| Compound | Symmetry | System | experimental value | Theory | Remark | Result |
|---|---|---|---|---|---|---|
| NiCs₂Cl₅ | I4mm, No. 107 | - | - | PBEsol | - | aggregate shear-wave velocity V_S 1.341 km s⁻¹; θ_D^el 140.7 K |
| ZnBe₃S₂Se₂ | Cmm2, No. 35 | Cl_S, 1/8 substitution | - | r²SCAN | doubtful: the k-mesh, or the interpolation on it, may be too coarse | average bond length at the dopant site (4 nearest neighbors) 2.522 Å |
| Al₃Ni₂Pt | P3̄m1, No. 164 | - | - | r²SCAN | - | E_form -0.79 eV per atom |
| zinc-blende cadmium monosulfide | - | C_S, 1/16 substitution | undoped CdS (F-43m): band gap 2.5 eV | PBEsol | - | calculated largest eigenvalue gap in the neighborhood of the Fermi level 0.586 eV; calculated E_LUMO − E_HOMO 0.000 eV |